Crystal	Space group	System	Theory	V/N [Å³/atom]	experimental value
Cd3PbTe4	Pm-3m, No. 221	-	MACE-MPA-0 (machine-learned potential)	30.6	-
PtS6SnTa	P3m1, No. 156	-	r2SCAN+rVV10	20.6	-
Mo8Ta	I4/mmm, No. 139	P = 4.5 GPa	PBEsol	15.3	-
AuCuSn	I4/mmm, No. 139	-	MACE-MPA-0 (machine-learned potential)	18.9	-
PbS2Zn	I-42d, No. 122	-	r2SCAN	23.6	-
CdK2Sn	Cmcm, No. 63	-	r2SCAN	37.8	-
B2Ir3U	P6/mmm, No. 191	-	HSE06	13.4	volume = 13.24 Å³/atom (diffraction)
SSc2	P6_3mc, No. 186	P = 2 GPa	MACE-MPA-0 (machine-learned potential)	20.2	-